CaCdHfS4 (calcium cadmium hafnium sulfide) in P4_122, #91, (100)-oriented surface | r²SCAN | surface energy γ 0.63 J m-2
ZnSe (zinc selenide) in P3, #143 | r2SCAN+rVV10 | cell volume per atom 23.1 A^3/atom [experiment: ZnSe (F-43m): volume 22.76 Å³/atom (diffraction)]